Calculated properties

| crystal | space group | case | method | result | lab value |
|---|---|---|---|---|---|
| AlAg | P4/mmm | superlattice with 3/3 periodicity | EAM (force field) | volume 16.8 Å³ per atom | AlAg (R-3m): volume 17.18 Å³/atom (diffraction) |
| Sc₂V₂AlGaAs₂ | Pm | superlattice with 1/1 periodicity | PBEsol | formation energy -0.51 eV per atom | - |
| hafnium titanate (HfTiO₄) | P-42₁m | superlattice with 2/2 periodicity | PBEsol | mean clamped-ion dielectric constant 6.154; long-wavelength index of refraction (isotropic average) 2.481; birefringence (ne − no) 0.142 | HfTiO4 (orthorhombic, Pbcn): refractive index 2.08 (film, at 550 nm, as deposited, XPS Hf:Ti 0.48:0.52) |
| bcc chromium metal | - | - | r2SCAN | density of electronic states g(E) within roughly 0.4 eV on either side of the Fermi level 0.614 states/eV per atom | - |